DFT results

According to PBE+U, Fe3K5O6 (I-42d) has a formation energy from the elements of -1.6 eV per atom. According to PBE, Al9CrCa (P63/mmc) has a magnetic moment per atom of 0.2 μB/atom. At the r²SCAN level, NiCO3 (R-3c) shows a largest local spin magnetic moment μ_spin of 1.700 Bohr magnetons. Experimentally, it has an ordered moment of 1.9 μB (for Ni, at 4.5 K, by neutron diffraction, on a powder). According to r2SCAN+rVV10, SnHfO4 (P-4m2) (at p = 10 GPa) has a theoretical minimum vertical band gap of 2.970 eV.